First-principles data

Compound & Space group & System & Method & Result & measured \\
\hline
monoclinic Li2InAlS2Se2 & C2, #5 & - & hybrid DFT (HSE06) & mean atomic volume 22.9 Å^3/atom & - \\
monoclinic SrAl2O4 & C2, #5 & ε_biax = +1.5% in the (010) plane, all other strains zero & hybrid DFT (HSE06) & computed band gap 5.69 eV & unstrained SrAl2O4 (P21): band gap 6.5 eV \\